Computed values

Task: estimate the r2SCAN result for Sn as a dilute alloying solute in Cu3Au-type MnNi₃ (remark: it replaces Mn; with a chemical potential of -0.81 eV for the replaced atom).
Answer: E_sol relative to the pure solute element -0.33 eV

Q: What does r2SCAN give for a (001)-oriented CrB-type ZrSi surface (outermost layer ZrSi, subsurface ZrSi)?
A: The isotropic surface stress f (tensile positive) is 1.7 N/m.

Task: estimate the r2SCAN result for a (112)-oriented kesterite-type Ag₂ZnGeS₄ surface (outermost layer S, subsurface Ag₂ZnGe, from the bulk band edges).
Answer: E_vac − E_VBM 7.02 eV

Task: estimate the r2SCAN+U result for the (110) surface of NiGa2O4 in Imma (ending in half a plane of Ga over NiGaO4, from the bulk band edges).
Answer: E_vac − E_VBM 5.98 eV

Task: estimate the r2SCAN result for a (010)-oriented Ag₂TeO₃ surface in P2₁/c (outermost layer O, subsurface Ag, from the bulk band edges).
Answer: electron affinity 4.36 eV

Q: What does r2SCAN+rVV10 give for the (111) surface of C10H12Br4N2Pb in C2/m (ending in Br over Br and 2 H)?
A: The Δz of surface Br (positive away from the slab center) is -0.03 Å.

Task: estimate the r2SCAN result for the (001) surface of Gd8Sn3O8 in C2/m (ending in half a plane of Sn over O).
Answer: surface energy σ 0.89 J m-2

Q: What does r2SCAN with HSE06 band edges give for Li_Cd in magnesium cadmium oxide MgCdO₂ in R3̄m?
A: The trap level Et − Ev (0/1−) is 0.61 eV and the trap depth Ec − Et (0/1−) is 2.33 eV.

Q: What does r2SCAN with HSE06 band edges give for Yᵢ in Y₆TeO₁₂ in R3̄ (in the growth that favours it most) (remark: further charges may be stable)?
A: The formation energy in the +3 charge state with the Fermi level at the valence band maximum is -2.32 eV, the formation energy in the +2 charge state with the Fermi level at the valence band maximum is 0.72 eV and the formation energy in the +1 charge state with the Fermi level at the valence band maximum is 2.60 eV.

Task: estimate the r2SCAN+rVV10 with HSE06 band edges result for Sn vacancy in Rb2Hg2SnTe4 in C2/m (in the growth that favours it most) (remark: further charges may be stable).
Answer: formation energy in the -1 charge state with the Fermi level at the valence band maximum 0.57 eV and formation energy in the -2 charge state with the Fermi level at the valence band maximum 0.66 eV

Task: estimate the r2SCAN result for TiO in P-62m.
Answer: cell volume per atom 10.3 Å³/atom
Experimentally, TiO (Fm-3m) has a volume of 9.89 Å³/atom (diffraction).

Task: estimate the r2SCAN with HSE06 band edges result for Ni_Mg in magnesium zinc selenide MgZn₃Se₄ in I4̄2m.
Answer: unpaired electron number in the q = +1 state 3, unpaired electron number in the q = 0 state 2 and unpaired electron number in the q = -1 state 1

Q: What does r2SCAN+U give for a random substitutional alloy of MgTi₁.₅Cr₀.₅O₄ in P1?
A: The E_form is -3.00 eV/atom.

Q: What does HSE06 give for a nearest-neighbor P_C–N_C pair in 4H-SiC in P6₃mc?
A: The total magnetic moment in charge state +2 is 0 Bohr magnetons, the total magnetic moment in charge state +1 is 1 Bohr magnetons and the total magnetic moment in charge state 0 is 0 Bohr magnetons.

Q: What does r2SCAN give for a (130)-oriented Ba₄Y₂Cu₅FeO₁₄ surface in Cmmm (outermost layer a half-occupied layer of O, subsurface O, O, O, BaCu and YCu)?
A: The WF is 5.00 eV.

Q: What does r2SCAN give for the (100) surface of half-Heusler ErAuSn in F-43m (ending in half a plane of Au over ErSn)?
A: The WF is 3.73 eV.

Task: estimate the r2SCAN with HSE06 band edges result for N_O in magnesite (MgCO₃) (remark: further charges may be stable).
Answer: unpaired electron number in the q = 0 state 1 and unpaired electron number in the q = -1 state 0.00

Q: What does HSE06 give for the (101̄1) face of calcite (CaCO₃) (outermost layer a half-occupied layer of CaO₂, subsurface CO, from the bulk band edges)?
A: The E_vac − E_VBM is 7.33 eV.

Q: What does r2SCAN give for the (100) face of copper iridium oxide Cu₂IrO₅ in C2/c (outermost layer O, subsurface Cu)?
A: The magnetization integrated within the sphere around each topmost Cu atom is 0.41 Bohr magnetons.

Task: estimate the r2SCAN+U result for a random substitutional alloy of V₀.₅Ti₀.₅O₂ in C2/m.
Answer: average V–O bond length 1.92 Å and average Ti–O bond length 1.94 Å

Task: estimate the r2SCAN result for the (112) surface of UNi2B2C in I4/mmm (ending in B over UNi2C).
Answer: surface energy σ 1.85 J m-2

Task: estimate the r2SCAN+rVV10 with HSE06 band edges result for BaGe2As2 in P42mc.
Answer: p-type doping limit above the VBM -0.64 eV and n-type pinning energy below the conduction band minimum -0.08 eV

Task: estimate the r2SCAN with HSE06 band edges result for Va_Ta in trirutile ZnTa₂O₆ (in the growth that favours it most).
Answer: formation energy (EF = Eg/2) 3.84 eV

Q: What does HSE06 give for Nb_Mo in tungsten molybdenum sulfide WMoS₄ in P6̄m2?
A: The trap level Et − Ev (0/1−) is 0.09 eV and the trap depth Ec − Et (0/1−) is 1.28 eV.